How well do first-principles methods describe C10H8ClNO (P-1)?

Volume. Calculations give 9.48 Å³/atom with r2SCAN+rVV10. In the lab it is 9.86 Å³/atom (100 K, diffraction).